Calculated properties

* tetragonal Ba5La (space group P4/mmm): HISS (remark: doubtful: it relaxed to a cell whose proportions differ from the given one's by over 8%) theoretical energy band gap 0.00 eV
* rock salt indium nitride (space group Fm-3m), +2.25% shear strain between [110] and [001]: GFN1-xTB (tight binding) (remark: without LO-TO splitting) ω_max(Γ) 257 cm⁻¹; vs measured: InN (F-43m): highest zone-centre phonon 457 cm⁻¹ (film, Raman scattering)
* trigonal In5GaP5As (space group P3m1), +2% biaxial strain in the (11-20) plane: PBEsol V/N 25.6 Å³ per atom
* tetragonal Cu2TlInSe4 (space group I-4): HSE06 (remark: doubtful: it includes the strain energy of another functional's geometry) mixing energy relative to CuInSe2 and CuTlSe2 in the I-42d structure 1.607 meV per atom
* monoclinic Ga2FeAsS3 (space group Cm): PBEsol+DMFT (remark: not the ground state) theoretical energy band gap 0.00 eV
* CrB-type VB (space group Cmcm), -1.6% uniaxial strain along [010]: PBEsol lowest zone-center optical phonon frequency (negative if imaginary) 289.5 cm⁻¹
* Ni3InSn2 (space group P6/mmm), -1.5% biaxial strain in the (0001) plane: SG4 theoretical energy band gap 0.00 eV
* tetragonal CaY2InC (space group P4/mmm): rSCAN formation enthalpy -0.50 eV atom⁻¹
* tetragonal CaLiSb (space group I4/mmm): PET-OMAD-S (machine-learned potential) (remark: without LO-TO splitting) ω_max(Γ) 308 cm⁻¹
* trigonal Sc2CdGa3 (space group P3m1): PBEsol c33 132.3 GPa, c44 67.40 GPa, polarization-averaged intraband plasma energy 3.251 eV, basal-plane Drude plasma energy ħω_p 3.711 eV, bare c-axis plasma frequency ω_p,c 2.040 eV, ρ × λ (directional average) 21.03 10⁻¹⁶ Ω m²
* orthorhombic MoZn3 (space group Pmm2): HISS density of states within about 0.2 eV of the Fermi energy 0.234 states/eV per atom, mean magnitude of the group velocity on the Fermi surface 4.762 10⁵ m/s
* tetragonal CaCdCu (space group P4/nmm): PBEsol V/N 22.1 Å³ per atom
* Sn2PbSi (space group P-6m2): r2SCAN density 6.042 g/cc, average nearest-neighbor distance 2.691 Å, a-axis lattice constant 4.483 Å, c 14.93 Å, avg. NN distance at the Pb site (4 neighbors) 2.856 Å
* trigonal Si5C (space group P3m1): MS-PBEl density of states within about 0.2 eV of the Fermi energy 0.033 states/eV per atom
* LaPtBr (space group P-3m1): r2SCAN+D3(BJ)-ATM V/N 29.6 Å³ per atom
* hexagonal GaBr2I (space group P63/mmc), -1.5% biaxial strain in the (11-20) plane: r2SCAN lattice strain perpendicular to the (11-20) planes 3.851 %
* monoclinic LaAgSe2 (space group P2/m): vdW-DF2 (remark: doubtful: it includes the strain energy of another functional's geometry) formation enthalpy -1.32 eV atom⁻¹
* hexagonal Zr3Pt2PdZn3 (space group P-62m): PBEsol density of states within about 0.2 eV of the Fermi energy 0.627 states/eV per atom, VRH shear modulus G 41.78 GPa, VRH Young's modulus 114.9 GPa, c11 227.2 GPa, c12 122.8 GPa, c13 143.8 GPa
* Sn2Ge5C (space group Cmm2): GFN1-xTB (tight binding) (remark: without LO-TO splitting) ω_max(Γ) 430 cm⁻¹
* orthorhombic Ti4Mo3Pt (space group Pmmm): HISS theoretical energy band gap 0.00 eV
* cubic Hf3TaCN3 (space group Pm-3m): r2SCAN+SOC V/N 11.5 Å³ per atom
* monoclinic KNa2TlBrCl3 (space group Pm): HSE06 a-axis lattice constant 7.436 Å, length of lattice vector b 4.297 Å, c 7.616 Å, density 3.430 g/cc, average nearest-neighbor distance 2.964 Å, angle β between the conventional lattice vectors a and c 108.9 °
* monoclinic lithium platinate (space group C2/m), +1.5% uniaxial strain along [100]: HSE06 theoretical smallest valence-to-conduction band gap at the same k-point 3.812 eV; vs measured: unstrained Li2PtO3 (C2/m): band gap 2.3 eV (UV-visible reflectance)
* tetragonal Nb3Te2 (space group I4/mmm): rVV10 V/N 23.4 Å³ per atom
* tetragonal MnSi4 (space group I4/mmm): LDA net magnetic moment μ 0.07 Bohr magnetons per atom
* orthorhombic TiPtZn (space group Cmcm), on the lattice of HfPtZn: PBEsol dimensionless electron–phonon coupling λ_el-ph 0.827, electronic mean free path at T = 300 K 2.637 nm
* tetragonal ordered Hf1.5Ti0.5Pd (space group P4mm): PBEsol (remark: without LO-TO splitting) ω_max(Γ) 259 cm⁻¹
* Ga3BP3Sb (space group Amm2): r2SCAN+D3(BJ) (remark: doubtful) m_e* 0.32 m0
* Al2AsP (space group P-4m2): HISS theoretical energy band gap 2.20 eV
* CoNiAg (space group Imm2), on the lattice of CoNiCu: HSE06 theoretical energy band gap 0.00 eV
* tetragonal YAu3P (space group P4mm): PBEsol formation enthalpy -0.55 eV atom⁻¹
* cubic CsK2P (space group Fm-3m): BEEF-vdW polycrystalline Poisson's ratio ν (Hill average) 0.316, polycrystalline P-wave velocity 2.782 km/s, polycrystalline shear wave velocity 1.442 km/s, Θ_D (elastic) 145.2 K